{"formula": "Cr2ZnO4", "sg": "#227", "xc": "r2SCANh", "compression modulus [GPa]": 206, "lab value": "bulk modulus 183.1 GPa (spinel)"}
{"formula": "rocksalt RbH", "xc": "r2SCAN+D3", "formation energy per atom [eV/atom]": -0.29, "lab value": "formation enthalpy -52.3 kJ/mol (single crystal, 298 K)"}
{"formula": "TiBr2", "sg": "P-3m1", "xc": "revTPSS", "remark": "it relaxed far from the starting structure", "formation energy per atom [eV/atom]": -1.16, "lab value": "formation enthalpy -405.43 kJ/mol (powder, 298 K)"}
{"formula": "InCdCsTe3", "sg": "#15", "xc": "GGA-PBEsol", "volume [Å³ per atom]": 39.6, "lab value": "volume 39.58 Å³/atom (293 K, diffraction)"}
{"formula": "rutile FeF2", "sg": "P42/mnm", "xc": "AM05", "compression modulus [GPa]": 109, "lab value": "bulk modulus 100 GPa (rutile, single crystal, 298 K, isothermal, K' fixed at 4.65, X-ray diffraction compression)"}
{"formula": "D022 Ni3V", "sg": "#139", "xc": "r2SCAN+rVV10", "crystal cohesive energy [eV/atom]": 5.14}
{"formula": "spinel Cr2CoO4", "xc": "r2SCAN+U", "volume [Å³ per atom]": 10.4, "lab value": "volume 10.34 Å³/atom (diffraction)"}
{"formula": "GaNdO3", "sg": "#62", "xc": "BEEF-vdW", "length of lattice vector a [angstrom]": 5.637, "lattice parameter b [angstrom]": 7.831, "unit cell dimension c [angstrom]": 5.490, "lab value": "a = 5.498 Å (295 K, X-ray Bond method, on the paper's own axes)"}